Calculations on crednerite (MnCuO2) with r2SCAN+U yield a G_iso of 45.5 GPa, a polycrystalline Young's modulus E of 122 GPa, an isotropic transverse contraction ratio of 0.342, a C11 of 134 GPa, a C12 of 57.5 GPa and a C13 of 91.1 GPa.

With LAK, we obtain for CsIO3 (R3m) a length of lattice vector a of 6.648 Å and a c of 8.164 Å. When CsIO3 (R3m) is measured, a = 6.605 Å.

Calculations on zircon-type VLuO4 (I4_1/amd) with r2SCAN yield a theoretical minimum direct band gap of 3.32 eV. Experiment gives it a band gap of 3.79 eV (normal-incidence reflectance maximum).

With r2SCAN0, we obtain for KIn(TeO3)2 (Pnma) (on the r2SCAN structure) a theoretical band-gap energy of 5.06 eV.